{"compound": "Pt2GaGe", "space_group": "Pmmn", "method": "r²SCAN", "heat of formation [eV atom⁻¹]": -0.6}
{"compound": "Y2MnPt3Ga4", "space_group": "P-4m2", "method": "r²SCAN", "average Bader volume of Y [Å³]": 15.6, "average Bader volume of Mn [Å³]": 14.0, "average Bader volume of Pt [Å³]": 25.6, "average Bader volume of Ga [Å³]": 15.3}
{"compound": "SrCaAu4", "space_group": "P6/mmm", "method": "r²SCAN", "magnitude of C_Q(Ca) [MHz]": 0.689, "Ca NQR frequency ν_NQR (highest line) [MHz]": 0.148}
{"compound": "D022 CrNi3", "method": "r²SCAN", "absorption cross section per unit volume of a small sphere in water from 400 to 700 nm [μm²/μm³]": 9.7, "absorption cross section per unit volume of a small sphere in water from 700 to 1350 nm [μm²/μm³]": 3.7}
{"compound": "RbMnCmWO6", "space_group": "P2_1", "method": "r²SCAN+U", "Cm 5f orbital occupancy per atom": 7.1, "occupied Cm 5f band center relative to the VBM [eV]": -1.59, "number of electrons in occupied 5d states per W atom": 3.0, "occupied W 5d band center relative to the valence band maximum [eV]": -5.46, "number of electrons in occupied 2p states per O atom": 5.0, "occupied O 2p band center relative to the valence band maximum [eV]": -3.66}
{"compound": "SbClF3", "space_group": "Pm", "method": "r²SCAN+rVV10", "splitting of the top two valence bands [eV]": 0.41}
{"compound": "Li2CrP2O7", "space_group": "P2_1", "method": "r²SCAN+U", "heat of formation [eV atom⁻¹]": -2.5}
{"compound": "FeInTeO6", "space_group": "P4_2nm", "method": "HSE06", "theoretical minimum direct band gap [eV]": 3.40, "theoretical SOC-corrected band gap [eV]": 3.41}
{"compound": "CsLiMoBr6", "space_group": "C2", "method": "r²SCAN+U+rVV10", "average Bader volume of Cs [Å³]": 39.4, "average Bader volume of Li [Å³]": 3.7, "average Bader volume of Mo [Å³]": 13.8, "average Bader volume of Br [Å³]": 38.1}
{"compound": "VMoRuPt", "space_group": "Pmmm", "method": "r²SCAN", "magnitude of C_Q(Mo) [MHz]": 0.652, "Mo NQR frequency ν_NQR (highest line) [MHz]": 0.189, "EFG tensor eigenvalue V_zz for Ru [×10²¹ V/m²]": 2.64, "Ru-site field-gradient asymmetry parameter": 0.69, "magnitude of C_Q(Ru) [MHz]": 29.4, "Ru NQR frequency ν_NQR (highest line) [MHz]": 8.19}
{"compound": "CdVI4", "space_group": "C2/m", "method": "r²SCAN+U+rVV10", "nearest-neighbour V–I distance [Å]": 2.87, "nearest-neighbour Cd–I distance [Å]": 2.97}
{"compound": "BaCaF", "space_group": "P4/nmm", "method": "r²SCAN+rVV10", "nearest-neighbour Ca–F distance [Å]": 2.34, "smallest barium–barium separation d_min [Å]": 3.94}
{"compound": "MnGaB", "space_group": "Cmmm", "method": "r²SCAN", "average Bader volume of Mn [Å³]": 9.9, "average Bader volume of Ga [Å³]": 17.3, "average Bader volume of B [Å³]": 7.8}
{"compound": "CaPdAs", "space_group": "Pnma", "method": "r²SCAN shifted to the HSE06 gap", "theoretical absorption edge offset above E_g [eV]": 0.23, "direct absorption edge (α = 10 μm⁻¹) [eV]": 0.77, "direct absorption coefficient at 589 nm [per μm]": 65, "limiting efficiency of a 0.5-micrometre-thick solar cell based on the direct absorption spectrum [%]": 11.2}
{"compound": "C12H13Cl3O", "space_group": "P2_1", "method": "r²SCAN+rVV10 shifted to the HSE06 gap", "direct absorption edge (α = 1 μm⁻¹) [eV]": 4.33, "theoretical absorption edge offset above E_g [eV]": 0.07, "direct absorption edge (α = 10 μm⁻¹) [eV]": 4.50, "direct absorption coefficient at 589 nm [per μm]": 0.00, "limiting efficiency of a 0.5-micrometre-thick solar cell based on the direct absorption spectrum [%]": 0.0}
{"compound": "BaSrMnWO6", "space_group": "F-43m", "method": "r²SCAN+U", "EFG tensor eigenvalue V_zz for W [×10²¹ V/m²]": -0.04, "W-site field-gradient asymmetry parameter": 0.00, "EFG tensor eigenvalue V_zz for O [×10²¹ V/m²]": 1.66, "O-site field-gradient asymmetry parameter": 0.52, "magnitude of C_Q(O) [MHz]": 1.03, "O NQR frequency ν_NQR (highest line) [MHz]": 0.295}
{"compound": "Y3Mg3PtZn2", "space_group": "P-62m", "method": "r²SCAN", "single-crystal elastic constant C11 [GPa]": 94.4, "single-crystal elastic constant C12 [GPa]": 45.5, "single-crystal elastic constant C13 [GPa]": 58.0, "single-crystal elastic constant C33 [GPa]": 81.4, "single-crystal elastic constant C44 [GPa]": 43.1}
{"compound": "Sr2BiInSe5", "space_group": "Cmc2_1", "method": "r²SCAN+rVV10", "n-type DOS effective mass [m₀]": 0.26, "effective density of states in the conduction band at 300 K [per cm³]": 3.4e+18, "CB1–CB2 separation [eV]": 0.41, "effective mass (holes) [m₀]": 0.65, "hole density-of-states effective mass [m₀]": 1.2, "300 K effective density of valence-band states N_V [per cm³]": 3.5e+19}
{"compound": "Ca2Ir3PdAs4", "space_group": "P-4m2", "method": "r²SCAN", "number of electrons in occupied 4p states per As atom": 3.7, "centroid of the occupied As 4p PDOS (E_F = 0) [eV]": -4.61}
{"compound": "LaRh6GeAs3", "space_group": "P-6m2", "method": "r²SCAN", "4p-projected local density of states at the Fermi level per eV per arsenic atom": 0.28}
{"compound": "HfSi2", "space_group": "P6_222", "method": "r²SCAN", "intraband plasma frequency [eV]": 5.37, "root-mean-square Fermi velocity [×10⁵ m/s]": 7.32, "electrical resistivity times electron MFP [×10⁻¹⁶ Ω m²]": 12.9, "lowest free-carrier plasma energy [eV]": 4.79, "maximum plasma frequency [eV]": 5.63, "resistivity–mean free path product along the best axis [×10⁻¹⁶ Ω m²]": 11.5, "expt.": "HfSi2 (Cmcm): plasma energy = 1.5 eV (Drude parameters from optical data collated by Nava et al.)"}
{"compound": "LaGdN2", "space_group": "R-3m", "method": "r²SCAN", "nearest-neighbour Gd–N distance [Å]": 2.53, "nearest-neighbour La–N distance [Å]": 2.61}
{"compound": "BiICl2", "space_group": "C2/m", "method": "r²SCAN+rVV10", "average Bader volume of Bi [Å³]": 21.8, "average Bader volume of I [Å³]": 49.7, "average Bader volume of Cl [Å³]": 33.7}
{"compound": "Ho", "space_group": "Fm-3m", "method": "r²SCAN", "absorption cross section per unit volume of a small sphere in water from 400 to 700 nm [μm²/μm³]": 19, "absorption cross section per unit volume of a small sphere in water from 700 to 1350 nm [μm²/μm³]": 6.2}
{"compound": "La6Pt2C", "space_group": "P2_1/c", "method": "r²SCAN", "magnetisation μ_0M [T]": 0.021, "spin polarisation P(E_F) [%]": -1}
{"compound": "NaCrW2O8", "space_group": "P2/c", "method": "r²SCAN+U", "c-axis hole effective mass [m₀]": 5.9}
{"compound": "Ag5Al2F12", "space_group": "C2/m", "method": "r²SCAN", "single-crystal elastic constant C44 [GPa]": 5.2, "single-crystal elastic constant C55 [GPa]": 7.5, "single-crystal elastic constant C66 [GPa]": 12.1, "single-crystal elastic constant C15 [GPa]": 15.8, "single-crystal elastic constant C25 [GPa]": 6.6, "single-crystal elastic constant C35 [GPa]": -0.2}
{"compound": "Na2CuScF7", "space_group": "Pnma", "method": "r²SCAN+U", "nearest-neighbour Cu–F distance [Å]": 1.88, "nearest-neighbour Sc–F distance [Å]": 2.00, "nearest-neighbour Na–F distance [Å]": 2.26}
{"compound": "V4SnGeC2", "space_group": "P-6m2", "method": "r²SCAN", "average Bader volume of V [Å³]": 9.3, "average Bader volume of Sn [Å³]": 22.4, "average Bader volume of Ge [Å³]": 18.6, "average Bader volume of C [Å³]": 11.2}
{"compound": "Hf2V3Ge", "space_group": "P6_3/mmc", "method": "r²SCAN", "site-projected magnetic moment of Hf [Bohr magnetons]": -0.04}
{"compound": "YRh4Sn3", "space_group": "R-3m", "method": "r²SCAN", "unscreened Drude plasma energy [eV]": 4.22, "smallest eigenvalue of the unscreened plasma frequency tensor [eV]": 3.24, "energy of the lowest-lying plasmon [eV]": 17.25, "absorptance averaged over the solar spectrum in the opaque limit [%]": 46, "visible light transmission (VLT) through a 10 nm film [%]": 30, "width of the photon-energy range with hyperbolic dispersion [eV]": 0.00}
{"compound": "Sc2SnN", "space_group": "R-3m", "method": "r²SCAN", "reflectivity at 450 nm [%]": 45, "reflectivity at 550 nm [%]": 52, "reflectivity at 633 nm [%]": 53, "reflectivity at 650 nm [%]": 53}